Computed values

TlTmS2 [R-3m] by DFT (r2SCAN) => formation energy -1.7 eV/atom
Pr2YPt2 [C2/m, #12] by DFT (r2SCAN) => density 9.51 g/cm³, energy above competing phases 33 meV/atom, states at Fermi level 0.80 per eV per atom
ZrOsGe [Pnma, #62] by DFT (r2SCAN) => density 11.63 g/cm³, energy above competing phases 41 meV/atom, cohesive energy 6.56 eV/atom, states at Fermi level 0.07 per eV per atom
Lu2C [R-3m], (0001) surface by DFT-PBE => work function 3.9 eV
Pb3(AsO4)2 [R-3m, #166] by hybrid DFT (HSE06) => computed band gap 4.3 eV
Y3Ta2Si3 [P63/mcm, #193] by DFT (r2SCAN) (remark: the magnetic order is undecided) => largest atomic moment 0.03 μB, magnetisation 0.03 T, size of the spin polarisation at Fermi level 17 %
Na5(N3)Cl4 [C2/m, #12] by DFT (r2SCAN) => hole self-trapping energy 0.87 eV, depth of the self-trapped hole's level 1.89 eV
LaSbS [I4/mmm, #139], (001) face by r2SCAN+rVV10 => surface energy 0.8 J/m2
delta-WC by r2SCAN+rVV10 => net magnetic moment 0.0 μB/atom
CuBe3Al2 [R-3m, #166] by DFT (r2SCAN) => formation energy -0.1 eV/atom
Ba4BeZnP4 [I222, #23] by r2SCAN+rVV10 => computed band gap 0.8 eV
LaHCl [R-3m, #166] by vdW-DF-cx => net magnetic moment 0.0 μB/atom
Ba2BiNiO6 [Fm-3m] by the learned potential PET-OMATPES, at its own relaxed structure and not DFT's => volume in a learned potential, at its own relaxed structure 13.69 Å³ per atom, formation energy in a learned potential, at its own relaxed structures -1.918 eV per atom, energy above rivals in a learned potential, at its own relaxed structures 72 meV per atom
ScInP2S6 [P21, #4] by HSE06+D3 => formation energy -0.8 eV/atom
TlCdCl3 [Pnma, #62] by hybrid DFT (HSE06) => computed least direct gap 4.29 eV
Al2Ga17In17N36 (8 nm thick) with Ca-P defects by HSE06 with charge correction, with the valence edge from PBE+U shifted to HSE06 => level above the valence edge 0.8401 eV
TlSbO3 [P-31m, #162] by hybrid DFT (HSE06) => computed band gap 3.5 eV
Si: silicon with 1 Cu and 1 Li added, in charge state +1, structure 76a596 by PBEsol => energy from the start -1.00 eV
AcMgSi [I4/mmm, #139] by DFT (r2SCAN) => density 5.74 g/cm³, energy above competing phases 28 meV/atom, cohesive energy 3.79 eV/atom, states at Fermi level 0.27 per eV per atom
Ta2N2Se [P-3m1, #164] by r2SCAN+rVV10 => formation energy -1.0 eV/atom
alpha-Zn3P2 [P42/nmc] by DFT (r2SCAN) => volume 18 Å³/atom; vs measured: volume = 18.59 Å³/atom (diffraction)
CsAu2Zn2 [I4/mmm] by r2SCAN+rVV10 => volume 24 Å³/atom
LuAgTe2 [P-421m, #113], Ag-site vacancy (V_{Ag}) by a hydrogen-like model (on r2SCAN+rVV10's band mass) (remark: a hydrogen-like estimate) => defect's acceptor level, above the valence-band top 0.02 eV, defect's deepest level, from the nearer band edge 0.02 eV
Ca2Pt3Ga [R-3m, #166], (0001) face by DFT (r2SCAN) => surface energy 1.1 J/m2